Simulation summary

AlGaSe3 [Pmm2], 1 + 1 superlattice; PBEsol (remark: doubtful); one-third of the trace of the high-frequency dielectric tensor: 7.252; direction-averaged n(0): 2.693
ordered Al₀.₅Ga₀.₅ [#38], SL with (m, n) = (1, 1); PBEsol; calculated electronic band gap: 0.0 eV
Al₃Hf₂Os [#194]; PET-OMAD-S (machine-learned potential); volume: 16 A^3/atom
GaGeY [#13], SL with (m, n) = (2, 2); PBEsol; formation enthalpy: -0.6 eV atom⁻¹
LuScSe4 [P4mm], 3 + 3 superlattice; r2SCAN; DOS within ~0.4 eV of EF: 0.151 states/eV per atom
Al₄BInP₂Sb₄ [#25], SL with (m, n) = (1, 1); HISS; calculated electronic band gap: 0.5 eV
AgGaSSe [#25], SL with (m, n) = (3, 3); HSE06; volume: 23 A^3/atom
ordered CaSn₂Se₁.₅S₁.₅ [#10], SL with (m, n) = (1, 1); mBJ; hole effective mass (harmonic mean over directions): 0.215 mₑ
Mo2NiPt [Pmm2], 3 + 3 superlattice; r2SCAN; DOS within ~0.4 eV of EF: 0.710 states/eV per atom
Al₂MnPd [#123]; LAK (remark: doubtful); volume: 15 A^3/atom
hexagonal vanadium diboride; r2SCAN; lattice constant a: 2.985 Å; unit-cell parameter c: 3.013 Å; mass per unit volume: 5.181 g/cm³; nearest-neighbor distance averaged over all atoms: 1.912 Å; average bond length from V to its 12 closest atoms: 2.289 Å [expt.: a = 2.997, c = 3.056 Å (powder, 300 K, X-ray diffraction), density 5.1 g/cm³ (hexagonal, X-ray)]
ordered Al₀.₅Ga₀.₅Te [#123], SL with (m, n) = (1, 1); r2SCAN; mass per unit volume: 5.831 g/cm³; nearest-neighbor distance averaged over all atoms: 2.922 Å; lattice constant a: 4.132 Å; unit-cell parameter c: 5.870 Å; average bond length from Ga to its 6 closest atoms: 2.926 Å; average bond length from Al to its 6 closest atoms: 2.926 Å
Ti6NbMoCu4 [Pmmm], 2 + 2 superlattice; r2SCAN (remark: doubtful: it relaxed to a cell whose proportions differ from the given one's by over 8%); formation enthalpy: -0.1 eV atom⁻¹
Al₄AsN₂P [#38]; r2SCAN; volume: 15 A^3/atom
Zr2Ti2TeSSe6 [Pm], 1 + 1 superlattice; revTPSS (remark: doubtful: it includes the strain energy of another functional's geometry); formation enthalpy: -1.2 eV atom⁻¹
AgAuK₂P₂Rb₂ [#5], SL with (m, n) = (1, 1); PET-OMat-S (machine-learned potential); isotropic shear modulus μ (Hill approximation): 8.33 GPa; E_VRH: 21.90 GPa; max. Γ phonon freq. (computed cell): 293.4 cm^-1; Poisson's ratio (Voigt–Reuss–Hill average): 0.315; longitudinal sound velocity vl (polycrystalline): 2.729 km s⁻¹; polycrystalline transverse sound velocity: 1.418 km s⁻¹
ordered Mg₀.₅Cd₀.₅Se [#123]; HSE06; calculated electronic band gap: 0.4 eV
GeLaTi [#129]; PBEsol; calculated electronic band gap: 0.0 eV
In2Au4BiSb [Amm2], 2 + 2 superlattice; LDA; DOS within ~0.4 eV of EF: 0.387 states/eV per atom
BSc₃ [#166]; LDA (VWN); DOS within ~0.4 eV of EF: 1.462 states/eV per atom
AlB₄Mg [#191], SL with (m, n) = (1, 1); OFR2; volume: 9 A^3/atom
D019 SnTi₃; rSCAN (remark: doubtful: it includes the strain energy of another functional's geometry); formation enthalpy: -0.3 eV atom⁻¹
CdI2-type vanadium(IV) telluride; LDA (VWN); DOS within ~0.4 eV of EF: 0.847 states/eV per atom; electron spin polarization in an energy window around EF: 9.60 %; highest spin magnetic moment among all atomic sites: 0.490 μB
Fe4RbKSe4 [P4/mmm], 1 + 1 superlattice; r2SCAN (remark: doubtful: it includes the strain energy of another functional's geometry); formation enthalpy: -0.6 eV atom⁻¹
ZrSnO4 [P-4m2], 1 + 1 superlattice; HSE06; mass per unit volume: 6.675 g/cm³; nearest-neighbor distance averaged over all atoms: 2.033 Å; lattice constant a: 3.569 Å; unit-cell parameter c: 5.351 Å; average bond length from Zr to its 4 closest atoms: 2.034 Å; average bond length from Sn to its 4 closest atoms: 2.033 Å
AgAuCo₂Cu₂Sn₂ [#47], SL with (m, n) = (1, 1); PBEsol; bulk modulus K: 155 GPa
Al₂CIr₂Ni₄ [#123]; HSE06; calculated electronic band gap: 0.0 eV
CoIrLiSi [#156], SL with (m, n) = (3, 3); SevenNet-0 (machine-learned potential); bulk modulus K: 197 GPa
CsKBa2Sb2 [P-3m1], 1 + 1 superlattice; LMBJ; calculated electronic band gap: 0.9 eV
SnPbO2 [Pbcm], 2 + 2 superlattice; r²SCAN+rVV10; volume: 19 A^3/atom
Co₂GeHfSi [#107], SL with (m, n) = (1, 1); BEEF-vdW; DOS within ~0.4 eV of EF: 0.631 states/eV per atom
La2AuZnSi2 [P-6m2]; PET-MAD-S 1.6 (machine-learned potential); volume: 23 A^3/atom